Bi2ITe (R-3m), -2.4% biaxial strain in the (0001) plane; DFT-LDA; volume: 35.2 Å³/atom
MnNi4Pd (F-43m), spins up-up-down-down; r2SCAN meta-GGA; calculated band gap: 0.00 eV
TiNb4Pt3 (Cmmm); DFT (PBEsol); energy of formation: -0.55 eV/atom
AlGa2N3 (P3m1), +2% biaxial strain in the (0001) plane, other dimensions held; PBE0; calculated smallest direct gap: 4.264 eV; vs experimental value: AlGa2N3 (alloy, P63mc): band gap 4.09 eV (film, photoluminescence peak)